{"formula": "TaLiO3", "sg": "Cmcm", "xc": "r2SCAN", "enthalpy of formation [eV per atom]": -2.8, "observed": "TaLiO3 (rhombohedral, R3c): formation enthalpy -1416 kJ/mol (powder, 298 K, oxide melt solution calorimetry with thermochemical cycle)"}
{"formula": "CuLiS", "sg": "P-42m", "xc": "r2SCAN", "enthalpy of formation [eV per atom]": -0.8}
{"formula": "ZrAl2PbO6", "sg": "R32", "xc": "SCAN", "remark": "doubtful: it includes the strain energy of another functional's geometry", "enthalpy of formation [eV per atom]": -2.9}
{"formula": "AlLaMgO4", "sg": "I4mm", "xc": "SevenNet-0 (machine-learned potential)", "enthalpy of formation [eV per atom]": -2.5}
{"formula": "ZnS", "sg": "P6_3mc", "case": "initial space group P63mc, form 1", "xc": "PET-OMat-S (machine-learned potential)", "enthalpy of formation [eV per atom]": -0.8, "observed": "ZnS (sphalerite, F-43m): formation enthalpy -205.98 kJ/mol (298.15 K)"}
{"formula": "GaAlPSb", "sg": "Cm", "xc": "PBE", "enthalpy of formation [eV per atom]": -0.3}
{"formula": "AlScTe3", "sg": "P3m1", "xc": "r2SCAN+SOC", "remark": "doubtful: it includes the strain energy of another functional's geometry", "enthalpy of formation [eV per atom]": -0.7}
{"formula": "FeNa4B2O6", "sg": "Pnnm", "xc": "PBE+U", "enthalpy of formation [eV per atom]": -2.2}
{"formula": "In8O8STe3", "sg": "P4/mmm", "xc": "PBEsol", "enthalpy of formation [eV per atom]": -1.0}
{"formula": "W2MoO9", "sg": "P-3m1", "xc": "revPBE", "remark": "doubtful: it includes the strain energy of another functional's geometry", "enthalpy of formation [eV per atom]": -1.9}
{"formula": "NbTaN2", "sg": "P-6m2", "xc": "PBE", "enthalpy of formation [eV per atom]": -1.2}
{"formula": "Mn4La3Si6", "sg": "P-3m1", "xc": "PBE", "enthalpy of formation [eV per atom]": -0.3}